Computed values

HSE06 predicts that SrW2O6 (#12) (-1% biaxial strain in the (001) plane) has a unit cell dimension a of 5.023 Å, a lattice parameter b of 8.715 Å, a lattice parameter c of 5.698 Å, a density of 7.360 g/cc, an avg. NN distance r_NN of 1.958 Å and a shortest O nearest-neighbour distance of 1.868 Å. r²SCAN+rVV10 gives Sn2Sb2STe4 (#164) a unit cell dimension a of 4.287 Å, a lattice parameter c of 17.30 Å, a density of 6.172 g/cc and an avg. NN distance r_NN of 2.999 Å. r2SCAN predicts that Pt2CoAl3 (#123) (-1.5% uniaxial strain along [110]) has a unit cell dimension a of 2.809 Å, a lattice parameter c of 10.10 Å, a density of 11.05 g/cc, an avg. NN distance r_NN of 2.553 Å, a shortest Co nearest-neighbour distance of 2.446 Å and a longest center-to-vertex distance in the Co coordination polyhedron of 2.469 Å. r2SCAN gives BaSeI (Immm) a unit cell dimension a of 4.676 Å, a lattice parameter b of 6.824 Å, a lattice parameter c of 15.66 Å, a density of 4.561 g/cc and an avg. NN distance r_NN of 3.090 Å. r2SCAN predicts that Sc4In2O (#139) has a unit cell dimension a of 4.329 Å, a lattice parameter c of 15.29 Å, a density of 4.933 g/cc and an avg. NN distance r_NN of 2.495 Å. r2SCAN predicts that GeSiC (P3m1) (at 6 GPa) has a unit cell dimension a of 3.294 Å, a lattice parameter c of 8.587 Å, a density of 4.640 g/cc, an avg. NN distance r_NN of 1.943 Å, a shortest Ge nearest-neighbour distance of 1.954 Å and a longest center-to-vertex distance in the Ge coordination polyhedron of 2.011 Å. r2SCAN gives MAX-phase Zr2InN (+1.5% biaxial strain in the (0001) plane) a unit cell dimension a of 3.341 Å, a lattice parameter c of 14.72 Å, a density of 7.264 g/cc, an avg. NN distance r_NN of 2.495 Å, a shortest N nearest-neighbour distance of 2.287 Å and a longest center-to-vertex distance in the N coordination polyhedron of 2.287 Å. As measured, unstrained Zr2InN (MAX phase, P63/mmc) has a = 3.27, c = 14.83 Å. As measured, unstrained Zr2InN (hexagonal, P63/mmc) has a density of 7.53 g/cm³ (X-ray density). r2SCAN gives ZrPd5Ga (#123) a unit cell dimension a of 4.010 Å, a lattice parameter c of 7.006 Å, a density of 10.21 g/cc and an avg. NN distance r_NN of 2.603 Å. r2SCAN gives L12 VPd3 (+2.25% uniaxial strain along [111]) (remark: not the ground state) a unit cell dimension a of 3.894 Å, a density of 10.41 g/cc, an avg. NN distance r_NN of 2.729 Å, a shortest Pd nearest-neighbour distance of 2.729 Å, a longest center-to-vertex distance in the Pd coordination polyhedron of 2.779 Å and an average transverse strain of -0.454 %. r2SCAN predicts that Mo4ZnGaC2 (P-6m2) has a unit cell dimension a of 3.040 Å, a lattice parameter c of 13.19 Å, a density of 8.545 g/cc and an avg. NN distance r_NN of 2.268 Å. HSE06 predicts that Ag4Au2TaNbS8 (#115) (-2% biaxial strain in the (001) plane) has a unit cell dimension a of 8.540 Å, a lattice parameter c of 5.950 Å, a density of 5.188 g/cc, an avg. NN distance r_NN of 2.401 Å, a shortest S nearest-neighbour distance of 2.327 Å and a longest center-to-vertex distance in the S coordination polyhedron of 2.541 Å. r2SCAN predicts that WPt5 (#10) has a unit cell dimension a of 3.922 Å, a lattice parameter b of 3.981 Å, a lattice parameter c of 6.203 Å, a density of 20.95 g/cc, an avg. NN distance r_NN of 2.717 Å and an average distance from W to its 12 nearest neighbors of 2.752 Å. PBEsol predicts that MgLa3Y2 (P4/mmm) (+0.75% uniaxial strain along [110]) has a unit cell dimension a of 3.665 Å, a lattice parameter c of 14.29 Å, a density of 5.355 g/cc, an avg. NN distance r_NN of 3.476 Å, a shortest Mg nearest-neighbour distance of 3.398 Å and a longest center-to-vertex distance in the Mg coordination polyhedron of 3.665 Å. r2SCAN predicts that Sc2In2AlN5 (R3m) (at 2 GPa) has a unit cell dimension a of 3.170 Å, a lattice parameter c of 38.47 Å, a density of 6.197 g/cc, an avg. NN distance r_NN of 2.209 Å, a shortest In nearest-neighbour distance of 2.286 Å and a longest center-to-vertex distance in the In coordination polyhedron of 2.316 Å. r2SCAN gives Sr2HfZrO6 (Cm) (remark: doubtful: two programs disagree under PBEsol) a unit cell dimension a of 11.70 Å. r2SCAN predicts that delafossite CuGaO2 (R-3m) (+1.6% uniaxial strain along [0001]) has a unit cell dimension a of 2.953 Å, a lattice parameter c of 17.42 Å, a density of 6.259 g/cc, an avg. NN distance r_NN of 1.904 Å, a shortest Cu nearest-neighbour distance of 1.875 Å and a longest center-to-vertex distance in the Cu coordination polyhedron of 1.875 Å. In experiments on unstrained CuGaO2 (R-3m), the density is 6.034 g/cm³ (X-ray). In experiments on unstrained CuGaO2 (R-3m), a = 3.028, c = 17.112 Å (diffraction). r2SCAN predicts that YLuO3 (#62) (+4.5% biaxial strain in the (001) plane) has a unit cell dimension a of 6.117 Å, a lattice parameter b of 8.626 Å, a lattice parameter c of 5.371 Å, a density of 7.309 g/cc, an avg. NN distance r_NN of 2.200 Å and a shortest Y nearest-neighbour distance of 2.222 Å. HSE06 predicts that TiIrBi (#216) (at 2 GPa) has a unit cell dimension a of 6.209 Å, a density of 12.46 g/cc, an avg. NN distance r_NN of 2.689 Å and an avg. NN distance at the Bi site (4 neighbors) of 2.689 Å. PBEsol gives Ag3SnF7 (#8) (at 4 GPa) (remark: doubtful) a unit cell dimension a of 7.682 Å and a shortest Ag nearest-neighbour distance of 2.308 Å. PBEsol gives WGe (P213) (-1.5% uniaxial strain along [111]) a unit cell dimension a of 4.941 Å, a density of 14.13 g/cc, an avg. NN distance r_NN of 2.484 Å, a shortest Ge nearest-neighbour distance of 2.465 Å, a longest center-to-vertex distance in the Ge coordination polyhedron of 3.079 Å and an average transverse strain of 0.412 %. r2SCAN gives Co2HfGa (#123) (+3% biaxial strain in the (001) plane) a unit cell dimension a of 4.151 Å, a lattice parameter c of 3.134 Å, a density of 11.26 g/cc, an avg. NN distance r_NN of 2.601 Å, a shortest Ga nearest-neighbour distance of 2.601 Å and a longest center-to-vertex distance in the Ga coordination polyhedron of 2.935 Å. r2SCAN predicts that Tl2HfBr2I4 (C2/m) has a unit cell dimension a of 13.30 Å, a lattice parameter b of 8.111 Å, a lattice parameter c of 8.106 Å, a density of 6.005 g/cc, an avg. NN distance r_NN of 2.904 Å and a cell angle beta (conventional cell) of 127.5 degrees. r2SCAN predicts that Sc2SSe2 (#71) has a unit cell dimension a of 3.738 Å, a lattice parameter b of 5.403 Å, a lattice parameter c of 11.53 Å, a density of 3.994 g/cc, an avg. NN distance r_NN of 2.633 Å and a shortest Sc nearest-neighbour distance of 2.603 Å. HSE06 gives Mg2Zn3Se4Te (#160) a unit cell dimension a of 4.156 Å, a lattice parameter c of 51.50 Å, a density of 4.450 g/cc, an avg. NN distance r_NN of 2.515 Å, a shortest Se nearest-neighbour distance of 2.466 Å and a longest center-to-vertex distance in the Se coordination polyhedron of 2.576 Å. HSE06 predicts that CaCd2ZnSe4 (#160) (at 2 GPa) has a unit cell dimension a of 4.257 Å, a lattice parameter c of 42.59 Å, a density of 4.816 g/cc, an avg. NN distance r_NN of 2.577 Å, a shortest Se nearest-neighbour distance of 2.432 Å and a longest center-to-vertex distance in the Se coordination polyhedron of 2.838 Å. r2SCAN predicts that SnSTe (#216) has a unit cell dimension a of 11.21 Å, a density of 5.252 g/cc and an avg. NN distance r_NN of 2.718 Å. r2SCAN predicts that barium hexafluoronickelate(IV) (#166) has a unit cell dimension a of 7.320 Å, a lattice parameter c of 6.965 Å, a density of 4.778 g/cc and an avg. NN distance r_NN of 1.904 Å. HSE06 predicts that thortveitite-type scandium digermanate has a unit cell dimension a of 6.544 Å, a lattice parameter b of 8.719 Å, a lattice parameter c of 4.923 Å, a density of 4.208 g/cc, an avg. NN distance r_NN of 1.803 Å and a cell angle beta (conventional cell) of 102.7 degrees. r2SCAN predicts that LiMgLaPd2 (#119) has a unit cell dimension a of 4.016 Å, a lattice parameter c of 12.67 Å, a density of 6.224 g/cc, an avg. NN distance r_NN of 2.790 Å, a shortest La nearest-neighbour distance of 3.150 Å and a longest center-to-vertex distance in the La coordination polyhedron of 3.150 Å. r2SCAN gives NiCuAl2 (#156) a unit cell dimension a of 2.732 Å, a lattice parameter c of 8.093 Å, a density of 5.594 g/cc and an avg. NN distance r_NN of 2.466 Å. r2SCAN predicts that Hg4CdSe2Te3 (Imm2) has a unit cell dimension a of 4.554 Å, a lattice parameter b of 4.556 Å, a lattice parameter c of 31.75 Å, a density of 7.339 g/cc, an avg. NN distance r_NN of 2.761 Å and a shortest Hg nearest-neighbour distance of 2.696 Å. r2SCAN gives ordered Sn0.5Ge0.5 (#166) (at 0.5 GPa) a unit cell dimension a of 4.321 Å, a lattice parameter c of 21.43 Å, a density of 5.504 g/cc, an avg. NN distance r_NN of 2.618 Å, a shortest Sn nearest-neighbour distance of 2.642 Å and a longest center-to-vertex distance in the Sn coordination polyhedron of 2.746 Å.